{"compound": "HfGe2", "space_group": "Cmcm", "system": "(001) plane strained biaxially by +1.5%, remaining dimensions unchanged", "method": "PET-MAD-S 1.6 (machine-learned potential)", "remark": "without LO-TO splitting", "highest zone-center phonon frequency [cm⁻¹]": 232}
{"compound": "FeB-type HfSi", "space_group": "Pnma", "system": "shear strain of +3.38% between the [010] and [100] directions", "method": "GGA-PBEsol", "remark": "without LO-TO splitting", "highest zone-center phonon frequency [cm⁻¹]": 418}
{"compound": "Y2CuAgSn", "space_group": "Amm2", "method": "GGA-PBEsol", "remark": "without LO-TO splitting", "highest zone-center phonon frequency [cm⁻¹]": 192}
{"compound": "MgCdMn4Te6", "space_group": "P3m1", "method": "SevenNet-0 (machine-learned potential)", "remark": "not the ground state; without LO-TO splitting", "highest zone-center phonon frequency [cm⁻¹]": 244}
{"compound": "L12 NbRh3", "method": "HSE12", "remark": "without LO-TO splitting", "highest zone-center phonon frequency [cm⁻¹]": 241}
{"compound": "La3LuAu4O4", "space_group": "I4mm", "method": "SevenNet-l3i5 (machine-learned potential)", "remark": "without LO-TO splitting", "highest zone-center phonon frequency [cm⁻¹]": 510}
{"compound": "B2ClBr5", "space_group": "Pm", "system": "4 GPa", "method": "rVV10", "remark": "without LO-TO splitting", "highest zone-center phonon frequency [cm⁻¹]": 858}
{"compound": "ZrSn2O6", "space_group": "P-31m", "system": "on the lattice of ZrGe2O6", "method": "r²SCAN", "remark": "without LO-TO splitting", "highest zone-center phonon frequency [cm⁻¹]": 902}
{"compound": "BaCu4As2", "space_group": "Cmmm", "method": "GGA-PBEsol", "remark": "without LO-TO splitting", "highest zone-center phonon frequency [cm⁻¹]": 254}
{"compound": "LiRhF4", "space_group": "Cmmm", "method": "Hartree-Fock+SOC", "remark": "without LO-TO splitting", "highest zone-center phonon frequency [cm⁻¹]": 609}
{"compound": "Ti3VAl2C2", "space_group": "P3m1", "method": "PET-OMat-S (machine-learned potential)", "remark": "without LO-TO splitting", "highest zone-center phonon frequency [cm⁻¹]": 662}
{"compound": "MgZnSi", "space_group": "F-43m", "system": "on the lattice of MgZnGa", "method": "PET-OMAD-S (machine-learned potential)", "remark": "without LO-TO splitting", "highest zone-center phonon frequency [cm⁻¹]": 221}
{"compound": "Si5C3Ge2", "space_group": "I-4m2", "system": "(001) plane strained biaxially by +1.6%, remaining dimensions unchanged", "method": "PET-OMAD-S (machine-learned potential)", "remark": "without LO-TO splitting", "highest zone-center phonon frequency [cm⁻¹]": 695}
{"compound": "MoCu3", "space_group": "Fm-3m", "method": "r²SCAN", "remark": "without LO-TO splitting", "highest zone-center phonon frequency [cm⁻¹]": 231}
{"compound": "Mn3Fe5", "space_group": "R32", "method": "PET-OMat-S (machine-learned potential)", "remark": "without LO-TO splitting", "highest zone-center phonon frequency [cm⁻¹]": 343}
{"compound": "Ca2Al2Se5", "space_group": "P-3m1", "method": "DFT-LDA", "remark": "without LO-TO splitting", "highest zone-center phonon frequency [cm⁻¹]": 467}
{"compound": "Cd3HgS2Se2", "space_group": "R3m", "method": "GGA-PBEsol", "remark": "without LO-TO splitting", "highest zone-center phonon frequency [cm⁻¹]": 277}
{"compound": "Mg2CdHg4S7", "space_group": "R3m", "system": "(0001) plane strained biaxially by +1.5%", "method": "r²SCAN", "remark": "without LO-TO splitting", "highest zone-center phonon frequency [cm⁻¹]": 374}
{"compound": "AlBiSe3", "space_group": "C2/m", "method": "MACE-MPA-0+D3(BJ) (machine-learned potential)", "remark": "without LO-TO splitting", "highest zone-center phonon frequency [cm⁻¹]": 349}
{"compound": "CdHg2Mg2Te5", "space_group": "R3m", "method": "GGA-PBEsol", "remark": "without LO-TO splitting", "highest zone-center phonon frequency [cm⁻¹]": 264}
{"compound": "NbRh", "space_group": "P4/mmm", "system": "+2.4% shear strain between [100] and [001]", "method": "CHGNet 0.3.0 (machine-learned potential)", "remark": "without LO-TO splitting", "highest zone-center phonon frequency [cm⁻¹]": 148}
{"compound": "AgCuCdSnSeS3", "space_group": "P1", "system": "(010) plane strained biaxially by +3%, remaining dimensions unchanged", "method": "r²SCAN", "remark": "without LO-TO splitting", "highest zone-center phonon frequency [cm⁻¹]": 291}
{"compound": "PbO2", "space_group": "C2/m", "system": "at 6 GPa", "method": "r²SCAN", "remark": "without LO-TO splitting", "highest zone-center phonon frequency [cm⁻¹]": 660, "experiment": "PbO2 (P42/mnm) at ambient pressure: highest zone-centre phonon 653 cm⁻¹ (Raman)"}
{"compound": "ZrPtNiZn", "space_group": "I-4m2", "method": "HSE", "remark": "without LO-TO splitting", "highest zone-center phonon frequency [cm⁻¹]": 203}